Computed values

Compound, Space group, Case, Theory, Remark, Result, experimental value
Dy1 S2, P4/nmm, -, r²SCAN, -, cell volume per atom 19.6 Å³ per atom, -
Ag1 Au1 Ba3 O5, C2/c, -, r²SCAN, -, net magnetization 0.00 μ_B/atom, -
K2HfCl6, P21/c, -, r²SCAN, -, E_form -2.27 eV/atom, K2HfCl6 (Fm-3m): formation enthalpy -1957 kJ/mol (298 K)
F1 Tl1, P4/nmm, "scheme: MBD-FI, parts: layers", PBE+MBD-FI, -, average atomic volume at the PBE+MBD-FI level of theory 21.51 Å³ per atom; exfoliation energy per unit area at the PBE+MBD-FI level 12.9 meV Å⁻², volume 21.91 Å³/atom (diffraction)
Ba1 Cu2 O5 Sm1, P4/mmm, -, "PBEsol, Reuss's bound at 300 K", -, bulk modulus in the Reuss approximation at 300 K calculated with the PBEsol functional 129.6 GPa, -
Dy2 S5 Sc2, C2/m, -, r²SCAN, -, density 4.99 g/cm3; energy above the convex hull of competing phases 33 meV atom⁻¹; N(E_F) 0.36 per eV per atom, -
Ba1 O6 Ra1 Sn2, Fm-3m, -, r²SCAN, -, maximum eigenvalue of the hole effective-mass tensor 2.03 mₑ; energy separation between the highest and second-highest valence bands at the VBM k-point 0.00 eV; minimum interband spacing to the next-higher band over near-edge electron states 4.40 eV; smallest separation ΔE_min to the next band for near-edge hole states 0.00 eV; splitting between the spin-up and spin-down conduction band minima 0.00 eV; magnitude of the exchange splitting of the valence band edge 0.00 eV, -
NaLi2Sb, I-4m2, -, r²SCAN, -, E_form -0.67 eV/atom, -
K1 Tl2, Fd-3m, -, r²SCAN, -, E_form -0.12 eV/atom, -
PbSiTeO6, P312, -, r²SCAN, -, net magnetization 0.00 μ_B/atom, -
CaIrO3-type Al2O3, Cmcm, -, r²SCAN, -, density 4.14 g/cm3; energy above the convex hull of competing phases 293 meV atom⁻¹; E_coh per atom 6.16 eV/atom, "Al2O3 (phase not stated): density 3.98 g/cm³ (single crystal, whisker); Al2O3 (α, R-3c): cohesive energy 3052 kJ/mol (0 K, from formation enthalpies)"
Cu1 Lu1 Se1 Te1, P3m1, -, r²SCAN, -, ε_inf 10.14; frequency of the lowest-lying optic mode at the zone centre 70 cm-1; maximum phonon frequency ω_max 192 cm-1, -
cotunnite-type SrCl2, -, "gap: HSE06, wavelength: 589, thickness: 500", "an independent-particle absorption spectrum (r²SCAN+rVV10, shifted to HSE06's gap)", -, V-number 48.8, -
CsLiTeO3, R3m, -, BEEF-vdW, -, density 3.48 g/cm3, -
Rb2(NO2)I, Cm, -, r²SCAN, -, clamped-ion permittivity ε_∞ computed with the r2SCAN functional 2.42, -
Cu4 Si4 Zr3, Immm, -, r²SCAN, -, cell volume per atom 14.9 Å³ per atom, -
Cs2Sr2BiAs, P4mm, -, a fit to the RPA's screening (on r²SCAN's bands), -, screening parameter 1.07 Å⁻¹, -
N1 Sc3 Tl1, Pm-3m, -, r²SCAN, -, E_form -1.21 eV/atom, -
I1 Ir1 Te1, C2/m, temperature: 300, Boltzmann equation in r²SCAN+rVV10, -, "average κ_L at 300 K (BTE, r2SCAN) 10.25 W/m·K; lattice thermal conductivity along the least conductive direction at 300 K (BTE, r2SCAN) 1.27 W/m·K; ratio of coherence conductivity κ_c to total lattice thermal conductivity κ_L at 300 K (BTE with the r2SCAN functional) 0.0 %", -
Al1 Li1 Mo2 O8, R-3, -, r²SCAN+U, -, density 2.30 g/cm3; energy above the convex hull of competing phases 67 meV atom⁻¹, "Al1 Li1 Mo2 O8 (P-1): density 3.81 g/cm³ (single crystal, X-ray density, X-ray diffraction)"
Be1 O1, P4_2/mnm, carriers: holes, "a thermal average over PBEsol's bands (fitted to HSE06's, with spin-orbit coupling)", -, hole conductivity effective mass (HSE06 bands) 1.679 mₑ, -
Ga1 O1 Sc3, Pm-3m, -, anisotropic Eliashberg theory in PBEsol, -, critical temperature within the anisotropic Migdal–Eliashberg formalism 0.0 K, -
N3 Sb1 Zn2, Imm2, temperature: 300, "PET-MAD, anharmonic (SCPH), on a structure that the potential relaxed and DFT didn't", -, "lowest static mode wavenumber in the superlattice at 300 K from SCPH using a machine-learned force field 40 cm-1; lowest static phonon frequency among unit-cell-doubling modes at 300 K from SCPH using a machine-learning interatomic potential 68 cm-1; SCPH anharmonicity score at 300 K computed with a machine-learned interatomic potential 0.20; vibrational free energy at 300 K from SCPH with a machine-learned potential 38.0 meV atom⁻¹; dynamical stabilization temperature (SCPH, machine-learned potential) 0.0 K", -
K1 N1 O5 Ti3, Cmcm, -, r²SCAN+rVV10, -, net magnetization 0.00 μ_B/atom, -
Bi2 O4 Pb1, I4/mmm, -, r²SCAN+rVV10, -, cell volume per atom 17.8 Å³ per atom, -
B3 MgTe, -, -, HSE, -, computed band gap 3.33 eV, band gap 3.67 eV (2 K)
P3 Ru1, Pnma, -, r²SCAN, -, net magnetization 0.00 μ_B/atom, -
Ba1 Cl2 N2 Sr3, R3m, -, r²SCAN+rVV10, without LO-TO splitting, highest phonon wavenumber at q = 0 (without LO–TO splitting) 451 cm-1, -
AgNO3·H2O, C2, -, r²SCAN, -, energy separation between the highest and second-highest valence bands at the VBM k-point 0.03 eV; smallest separation ΔE_min to the next band for near-edge hole states 0.02 eV; avg. intralayer hole eff. mass 2.08 mₑ, -
Al3 Cu2 La1, P6/mmm, -, GGA-PBEsol, -, E_form -0.44 eV/atom, -
Br2 N1 Nb1, Imm2, -, "an independent-particle absorption spectrum (r²SCAN+D4, shifted to HSE06's gap)", -, ion-clamped dielectric constant within the independent-particle approximation (IPA) 5.24; computed blueshift of the optical absorption onset from the electronic band gap 0.27 eV, -
Ni1 P1 V1, P-62m, -, "a learned potential, Reuss's bound at 300 K, on a structure that the potential relaxed and DFT didn't", -, "K_R (300 K, MLIP) 198.6 GPa", -